Calculated properties

HSE06 run on F4 Fr2 Mg1 (space group I4/mmm), (100)-oriented surface, 6.3 Å thick film finished: computed bandgap energy = 5.28 eV
r²SCAN run on Ga3 In1 La4 (space group R-3m), (11-20)-oriented surface, 10.6 Å thick film (remark: doubtful: the cells may differ in a second way, such as a distortion that only some of them made, so their differences needn't come from the stated change) finished: distance between the top and bottom atomic planes of the slab = 8.717 Å
GGA-PBEsol run on Mg1 N1 Ni1 (space group P4/mmm), (110)-oriented surface, 11.0 Å thick film finished: surface energy γ = 0.86 J m⁻²
HSE12s run on Cd4 Hg1 Te5 (space group I-4m2), (100)-oriented surface, 9.2 Å thick film finished: computed bandgap energy = 1.93 eV [observed: bulk Cd4 Hg1 Te5 (alloy, F-43m): band gap = 1.05 eV (300 K, optical transmission)]
GGA-PBEsol run on S1 Sb1 Se1 Sn1 Y4 (space group P2/m) finished: heat of formation = -1.47 eV/atom
r²SCAN run on Ti2Ir2In (space group P4/mbm) finished: DOS within ~0.4 eV of EF = 0.617 states/eV per atom
GGA-PBEsol run on CaIrNi (space group C2/m), neutral Ni-on-Ir antisite, 36-atom cell, from the pure elements finished: defect formation energy = 0.44 eV
HSE06 run on In3 Mg12 Pt1 (space group P4/mmm), substitutional Hg on the In site (Hg_In) (site 2 of 2), 1 out of 6 finished: DOS within ~0.4 eV of EF = 0.362 states/eV per atom
HSE06 run on NbRh (space group Pmma), Hf substituting for Nb (site 2 of 2), 1 in 12 (remark: doubtful: the cells may differ in a second way, such as a distortion that only some of them made, so their differences needn't come from the stated change) finished: DOS within ~0.4 eV of EF = 0.452 states/eV per atom
GGA-PBEsol run on stannite Cu2HgSnSe4 (space group I-42m), Cr substituting for Cu, 1 in 8 (remark: doubtful: the moment doesn't fit the electron count, so bands are partly filled on this k-mesh) finished: M_tot per cell = 4.593 μB, maximum local spin moment = 3.533 μB
r²SCAN run on Sr2PtH4 (space group I4/mmm), neutral Sr vacancy, 35-atom cell, from the pure elements finished: defect formation energy = 5.85 eV
MS1 run on Fe1 Ga1 Hf4 (space group P4/mcc), (101)-oriented surface, 8.3 Å thick film finished: workfunction = 3.78 eV